First-principles data

* K5Li4Au in P-3m1: r2SCAN, from the optical spectrum plasma frequency of the conduction electrons 3.77 eV
* defect chalcopyrite CdIn2Se4 in I-4: DFT-HSE06 calculated smallest direct gap 1.85 eV [experiment: smallest direct gap = 1.49 eV (β, absorption edge)]
* Ba3NbSb2NTe in Pnma, gap: HSE06, wavelength: 589, thickness: 100: DFT-r2SCAN calculated Kane energy parameter of the lowest vertical band-to-band transition 0.50 eV
* BaPoO3 in R3c: a calculation of effective masses (r2SCAN on HSE06's structure, without spin-orbit coupling) averaged hole mass from the r2SCAN meta-GGA 1.18 m0, conduction-band density of states effective mass 1.88 m0, smallest principal value of the conduction-band effective mass tensor 0.65 m0, largest principal value of the conduction-band effective mass tensor 0.84 m0, vertical energy gap from the conduction band edge to the next band up 0.07 eV, m*_DOS,h 1.15 m0
* AgAlS2 in R-3m: r2SCAN+rVV10 formation enthalpy -0.85 eV per atom
* Pt3CuAl8 in P4/mmm: DFT-r2SCAN spectral width of the hyperbolic region 0.00 eV, metric chroma (C*) 32, color coordinate L* 90, redness (a*) -4, b* component in CIE L*a*b* color space 32, minimum plasma frequency over polarization directions 6.94 eV
* beta-BiI: r2SCAN, averaged at 300 K average hole effective mass 0.65 m0
* SnS in P21/m: vdW-DF-cx calculated bandgap 0.24 eV [experiment: SnS (Pnma): band gap = 1.01 eV (powder, diffuse reflectance spectroscopy)]